Computed values

Compound & Space group & Case & Functional & Cell volume per atom [Å³/atom] & experiment \\
\hline
ordered Sn$_{0.5}$Si$_{0.5}$O$_2$ & P2 & biaxial ε$_∥$ = -2%, (001) plane & PBE & 15 & - \\
Fe$_9$Co$_5$Ni$_2$ intermetallic & P4/mmm & [100] axis strained uniaxially by -2.4% & PET-OMat-S (machine-learned potential) & 11 & - \\
Mg4MnN4 & P-43m & - & PET-OMat-S (machine-learned potential) & 13 & - \\
Fe$_2$PtNi$_5$ intermetallic & Pmmm & - & PBE & 12 & - \\
HfZrCoP & P21/m & -1.5% uniaxial strain along [100] & PBE & 16 & - \\
CoAgCu$_2$ intermetallic & C2/m & biaxial ε$_∥$ = +2%, (001) plane & PBE & 13 & - \\
CaGa$_2$ intermetallic & P6/mmm & - & PBEsol & 21 & - \\
SiAs$_2$O$_7$ & P6$_3$/m & - & LDA & 12 & - \\
NiTa$_2$ intermetallic & Fm-3m & [001] axis strained uniaxially by +0.8% & EAM (force field) & 17 & unstrained NiTa2 (I4/mcm): volume 15.55 Å³/atom (diffraction) \\
W$_7$Re intermetallic & C2/m & - & r²SCAN & 16 & - \\
4H-SiC & P6$_3$mc & biaxial ε$_∥$ = +4.5%, (0001) plane & MACE-MPA-0 (machine-learned potential) & 11 & unstrained SiC (R3m): volume 10.34 Å³/atom (diffraction) \\
W$_2$TeO$_9$ & Cmmm & - & PBE & 15 & - \\
rock-salt LaTe & Fm-3m & - & PBE & 34 & volume 33.32 Å³/atom (diffraction) \\
CuZnInSb$_2$ (copper zinc indium antimonide) & Pmmm & - & PET-OMat-S (machine-learned potential) & 24 & - \\
Sr$_2$TiSnO$_6$ (strontium titanium tin oxide) & I4/m & at 8 gigapascals & rigid-ion Morse (force field) & 12 & - \\
LiAgS2 & Pnnm & - & PBEsol & 18 & - \\
Zn3SSeTe & Imm2 & - & LDA & 23 & - \\
TiTaGe2 & Pmm2 & - & PET-OMAD-S (machine-learned potential) & 16 & - \\
Al$_2$GaP$_2$Sb & Imm2 & - & r²SCAN & 23 & - \\
GeSi3 & P3 & - & PET-OMAD-S (machine-learned potential) & 21 & - \\
tetragonal Mo$_2$B & I4/mcm & biaxial ε$_∥$ = -1%, (001) plane & PBEsol & 12 & unstrained Mo2B (I4/mcm): volume 12.15 Å³/atom (diffraction) \\
ordered MgSn$_{0.5}$Si$_{0.5}$N$_2$ & I-4 & - & PBEsol & 12 & - \\
wurtzite ZnSe & - & - & PBE+D4 & 23 & volume 22.39 Å³/atom (diffraction) \\
Hf$_2$ZrNbO$_8$ (hafnium zirconium niobium oxide) & Pmm2 & - & MACE-MPA-0 (machine-learned potential) & 11 & - \\